DFT results

In the lab, Ru2FeSn (Fm-3m) shows a volume of 14.91 Å³/atom (diffraction).
Q: What does DFT-PBEsol give for Heusler Ru₂FeSn?
A: The volume is 15 Å³/atom.

In the lab, unstrained La2Sb (I4/mmm) shows a volume of 32.32 Å³/atom (diffraction).
Task: estimate the DFT-PBE result for La2Sb (I4/mmm) (-2% biaxial strain in the (001) plane).
Answer: volume 32 Å³/atom